Calculated properties

compound; space group; system; method; remark; result; expt.
B8P6SbAs; Amm2; -3.6% uniaxial strain along [001]; evGW0@PBEsol; -; calculated Eg^dir 1.205 eV; -
CuScTe2; P-4m2, no. 115; -; TASK; -; calculated Eg^dir 2.459 eV; -
ZnGa2S2TeSe; P1; +1.6% uniaxial strain along [001], other dimensions held; RS-DDH; -; "calculated Eg^dir 2.397 eV; median photon energy hν for optical transitions 5.974 eV"; -
C24H20Si; P-421c, no. 114; ε_biax = +0.5% in the (110) plane; r²SCAN+D3(BJ); -; calculated Eg^dir 4.367 eV; -
hexagonal ZnTe; P63mc, no. 186; ε_biax = -1.6% in the (10-10) plane; DD-r²SCANH; -; calculated Eg^dir 2.434 eV; ZnTe (P63mc): band gap 2.3 eV (nanostructure, micro-photoluminescence of single nanowires at room temperature)
chalcopyrite AgGaSe2; I-42d, no. 122; +1.12% [001]/[110] shear strain; HSE; -; "calculated Eg^dir 1.455 eV; median photon energy hν for optical transitions 5.869 eV; E_strain 0.250 meV atom⁻¹; τ_shear 0.276 GPa"; unstrained AgGaSe2 (chalcopyrite, I-42d): band gap 1.83 eV (300 K)
Bi2WO6; Aea2, no. 41; -; r²SCANh; -; calculated Eg^dir 3.433 eV; -
Mg2Cu4SiGeS6Se2; Cm, no. 8; at a pressure of 5 GPa; OFR2; -; calculated Eg^dir 1.177 eV; -
BiNS2F6; Cmmm, no. 65; +2.25% [100]/[010] shear strain; HSE06+D3; -; "calculated Eg^dir 3.055 eV; E_strain 0.171 meV atom⁻¹; τ_shear 0.042 GPa"; -
MgBi2O6; P42/mnm, no. 136; -; B3PW91; -; calculated Eg^dir 1.316 eV; band gap 1.66 eV (trirutile, powder, UV-Vis diffuse reflectance)
C4H6Cl10Ge4; P-1, no. 2; -; HSE06+D3; -; calculated Eg^dir 5.397 eV; -
GeSiO4; Cmmm, no. 65; constrained to the SnSiO4 lattice; mBJ; -; calculated Eg^dir 2.752 eV; -
C8H4N2S2; P21/c, no. 14; at a pressure of 4.5 GPa; r²SCAN+D3(BJ); -; calculated Eg^dir 2.841 eV; -
C6H14N4O6; P21/c; +4.5% biaxial strain in the (100) plane; SG4; -; calculated Eg^dir 3.164 eV; -
Hf2PtS2Se4; Cm, no. 8; -2% axial strain in the [001] direction; GW (G0W0@PBEsol); -; calculated Eg^dir 1.571 eV; -
Cu2CdSiTe4; Ama2, no. 40; +4.5% [100]/[010] shear strain; r²SCAN0; -; calculated Eg^dir 2.047 eV; -
pyrite-type PtP2; Pa-3; -; r²SCAN; -; calculated Eg^dir 1.748 eV; -
Mg4TiSnO8; P-1, no. 2; ε_biax = -0.5% in the (001) plane; LDA; -; calculated Eg^dir 2.522 eV; -
ZrPt2S6; C2/m, no. 12; -; HSE; -; calculated Eg^dir 1.917 eV; -
Ba2Cu2Cd2S5; C2/m, no. 12; -; DD-RSH-CAM; -; calculated Eg^dir 2.719 eV; band gap 2.21 eV (UV-vis diffuse reflectance)
C24H16; P21, no. 4; at a pressure of 4 GPa; HSE06+D3(BJ); -; "calculated Eg^dir 1.076 eV; harmonic mean of the directional hole effective masses 1.576 m_0"; C24H16 (P21): optical gap 2.21 eV (film, UV-vis absorption onset)
antiperovskite Sr3SnO; Pm-3m; -; mBJ; doubtful: the gap is so narrow that the bands may be crossed or inverted; calculated Eg^dir 0.103 eV; -
LaCdGeI; R-3m, no. 166; constrained to the LaZnGeI lattice; optB88-vdW; -; calculated Eg^dir 0.722 eV; -
Tl3AsS3; R3m, no. 160; (0001) biaxial strain, ε∥ = +1.6%, ε⊥ = 0; GW (G0W0@PBE); -; calculated Eg^dir 1.463 eV; -
CaPb4Te2Se3; Cm; -; r²SCAN; -; calculated Eg^dir 1.304 eV; -
SrSc2TiO6; P4/mmm, no. 123; constrained to the SrSc2HfO6 lattice; GW (G0W0@PBEsol); -; calculated Eg^dir 0.995 eV; -
GeSi5C6; P-4m2, no. 115; -; MN12-SX; -; calculated Eg^dir 2.390 eV; -
PbV2O6; P-31m; -; TASK; -; calculated Eg^dir 0.932 eV; PbV2O6 (Pnma): band gap 2.6 eV
BPH5Br; Cmc21, no. 36; -; HSE06+D3; -; "calculated Eg^dir 6.193 eV; harmonic mean of the directional hole effective masses 2.897 m_0; median photon energy hν for optical transitions 10.30 eV"; -
CO2; R-3m, no. 166; at a pressure of 1 GPa; DD-PBE0; -; calculated Eg^dir 12.75 eV; -
Sn2H2Cl4; P21/c, no. 14; -; PBE0; -; calculated Eg^dir 5.095 eV; -
Cd2Al2S2Se3; P-3m1, no. 164; -; r²SCAN+D3(BJ); -; calculated Eg^dir 1.357 eV; -